Simulation summary

Formula	Symmetry	Case	experimental value	Theory	Volume [Å³ per atom]
C28H15N5	P-1	at 1 GPa	C28H15N5 (P-1) at ambient pressure: volume 10.91 Å³/atom (293 K, diffraction)	r2SCAN+D3(BJ)	9.4
C<sub>18</sub>H<sub>16</sub>N<sub>2</sub>O<sub>4</sub>	No. 2	-2% biaxial strain in the (100) plane	unstrained C18H16N2O4 (P-1): volume 9.92 Å³/atom (293 K, diffraction)	rVV10	9.1
hexagonal InGaO<sub>3</sub>	-	-	volume 11.42 Å³/atom (diffraction)	SOGGA	11.5
intermetallic ZrIrCuAl	No. 129	-	-	PET-OMat-S (machine-learned potential)	15.9
Sr3Cu2Zn2Sb4	P-3m1	-	-	LDA	24.9
ZnHg3Te4	P-43m	-	-	r²SCAN	33.7
Ba3Sc2Bi4	C2/m	+1.5% biaxial strain in the (100) plane	-	PET-MAD-S 1.6+D3(BJ) (machine-learned potential)	39.7
In2GaAl5N8	Cm	-	-	PBEsol	11.7
PtV2S6	C2/m	at 6 GPa	-	rVV10	16.5
TiMo2Ge2	P4/mbm	-	-	PET-MAD-S 1.6 (machine-learned potential)	15.3
MgCd<sub>2</sub>Zn<sub>2</sub>O<sub>5</sub> (magnesium cadmium zinc oxide)	No. 22	-	-	r²SCAN	13.5
Hg<sub>7</sub>Se<sub>5</sub>Te<sub>2</sub>	No. 160	+1.5% biaxial strain in the (0001) plane	-	PBEsol	31.1